In experiments on Sr2YTaO6 (P21/c), the band gap is 4.7 eV (powder, diffuse reflectance). We ran an optimally tuned hybrid with spin-orbit coupling on Sr<sub>2</sub>YTaO<sub>6</sub> [I4/m] and found that its theoretical electronic band gap is 6.19 eV.

When Cs<sub>2</sub>MoS<sub>4</sub> [Pnma] is calculated with DFT-HSE06, the theoretical electronic band gap is 2.59 eV.